According to r2SCANh, NaBiTi2O6 (R3) has a calculated direct gap E_g^dir of 4.05 eV, a calculated band gap in the presence of spin-orbit coupling of 3.70 eV and a crystal density of 6.04 g/cc. As measured, Na0.5Bi0.5TiO3 (alloy, R3c) has an optical gap of 3.03 eV (ceramic, UV-visible). As measured, Na0.5Bi0.5TiO3 (alloy, rhombohedral perovskite, R3c) has a density of 6.01 g/cm³ (ceramic, X-ray density, powder XRD Rietveld). As measured, NaBiTi2O6 (alloy, R3c) has a band gap of 3.26 eV (diffuse reflectance).
According to DFT (PBE), YPd2Bi (Fm-3m) has a calculated band gap of 0.0 eV.